{"compound": "W4MoN5", "space_group": "P-6m2", "system": "+1% biaxial strain in the (0001) plane", "method": "PBEsol", "volume [Å³/atom]": 10.2}
{"compound": "TiSnS4", "space_group": "Imma", "method": "MACE-MPA-0 (machine-learned potential)", "volume [Å³/atom]": 22.2}
{"compound": "Ga3P2Sb", "space_group": "I-4m2", "system": "-1.5% biaxial strain in the (110) plane", "method": "PET-MAD-S 1.6+D3(BJ) (machine-learned potential)", "volume [Å³/atom]": 22.1}
{"compound": "MoHfS4", "space_group": "P-6m2", "method": "LDA", "volume [Å³/atom]": 18.5}
{"compound": "cubic CaTiO3", "method": "PBEsol", "volume [Å³/atom]": 11.4, "measured": "CaTiO3 (Pnma): volume 11.17 Å³/atom (298 K, diffraction)"}
{"compound": "HfWN2", "space_group": "P-6m2", "method": "r2SCAN", "volume [Å³/atom]": 10.8}
{"compound": "AuAlI4", "space_group": "R-3m", "system": "at 0.5 GPa", "method": "PBE+D3(BJ)", "volume [Å³/atom]": 30.4}
{"compound": "TiSi2C3", "space_group": "I-4m2", "method": "PBE", "volume [Å³/atom]": 11.4}